ZrTeS$_4$ (P2/m, monoclinic), [100]–[010] shear strain: +1.8%; HSE06+D3; theoretical E$_g$ 1.51 eV
ordered Hf$_{0.5}$Ti$_{0.5}$GaSb (Imma, orthorhombic); HSE; theoretical E$_g$ 0.00 eV
H$_8$PNF$_2$ (F-43m, cubic); r²SCAN; hole eff. mass (directional harmonic avg.) 2.672 m_0; highest Gamma-point phonon wavenumber of the calculated cell 3216 cm-1
MgTe (R3m, rhombohedral); PET-OMAD-S (machine-learned potential); B$_0$ 38 GPa
Cu2HgSnSTe3 (Cm), at 1.5 GPa; SG4; volume 26.3 Å³ per atom
wurtzite LiF; HSE; volume 10.0 Å³ per atom; vs observed: LiF (Fm-3m): volume 8.17 Å³/atom (diffraction)
hexagonal-diamond Ge (P6$_3$/mmc, hexagonal), under uniaxial strain of +2% in the [1-100] direction, other dimensions fixed; r²SCAN; energy relative to the unstrained structure 4.079 meV per atom; σ$_{uniaxial}$ (tensile > 0) 2.836 GPa
Ni$_5$In (Cmmm, orthorhombic); r2SCAN+rVV10; ΔE$_f$ -0.01 eV/atom
Sc$_2$Co$_3$Ga (R-3m, rhombohedral), under uniaxial strain of +1% in the [1-100] direction, other dimensions fixed; r²SCAN (remark: without LO-TO splitting); highest-frequency Γ mode without LO–TO splitting 337 cm-1
ordered K$_{1.5}$Na$_{0.5}$N$_2$F (Cm, monoclinic); BEEF-vdW (remark: doubtful: it includes the strain energy of another functional's geometry); ΔE$_f$ -1.17 eV/atom
Na$_3$La$_3$S$_3$Te$_2$Se (Cm, monoclinic); BEEF-vdW; theoretical minimum direct band gap 2.314 eV
Pb$_3$ZnSTe$_2$Se (Pm, monoclinic); r2SCAN+rVV10+SOC; volume 30.2 Å³ per atom
AgCuHgSnS$_4$ (I-4, tetragonal), biaxially strained by +1.5% in the (100) plane; HSE; theoretical minimum direct band gap 0.789 eV; energy relative to the unstrained structure 1.787 meV per atom; ⟨σ$_∥$⟩ (tension positive) 0.835 GPa
Ir5Co3 (P4/mmm); SevenNet-l3i5 (machine-learned potential); ΔE$_f$ 0.00 eV/atom
MgBi2O6 (P-31m); r2SCAN+D3(BJ)-ATM; ΔE$_f$ -1.32 eV/atom
ordered Na$_{0.5}$Li$_{0.5}$SnBr$_3$ (R3, rhombohedral), in the unit cell of NaLiSn$_2$Cl$_6$; r²SCAN (remark: without LO-TO splitting); highest-frequency Γ mode without LO–TO splitting 262 cm-1
Cs2Li4Br5Cl (I-42m), at 0.5 GPa; GGA-PBEsol; theoretical E$_g$ 4.71 eV
W3MoRu2 (P4/mmm); HSE; volume 15.0 Å³ per atom
BaAl$_2$O$_4$ (Ama2, orthorhombic), biaxially strained by +1% in the (001) plane; r²SCAN; longest O–neighbour distance in the first coordination sphere 1.757 Å; (001) out-of-plane strain -0.804 %
ordered GaSn$_{0.5}$Ge$_{0.5}$Se (Cm, monoclinic); HSE06+D3(BJ); theoretical E$_g$ 0.00 eV
Pd8SnGe (C2/m); GGA-PBEsol; ΔE$_f$ -0.28 eV/atom
ordered Mo$_{2.5}$W$_{0.5}$Co (P-4m2, tetragonal); EAM (force field); VRH shear modulus G 99.26 GPa; E$_{VRH}$ 260.0 GPa; highest Gamma-point phonon wavenumber of the calculated cell 361.5 cm-1; enthalpy of mixing ΔH$_{mix}$ from the Pm-3n end members Mo$_3$Co and W$_3$Co -2.393 meV per atom; Voigt-Reuss-Hill Poisson ratio ν$_{VRH}$ 0.310; aggregate compressional wave velocity V$_P$ 5.836 km s⁻¹
Mg$_7$S$_3$Te$_4$ (Imm2, orthorhombic); GGA-PBEsol (remark: without LO-TO splitting); highest-frequency Γ mode without LO–TO splitting 355 cm-1
BN (F-43m), +1.2% uniaxial strain along [001]; HSE06+BSE; BSE refractive index at 589 nm 2.252; vs observed: unstrained BN (cubic (zincblende), F-43m): refractive index 2.117 (at 589 nm, 300 K)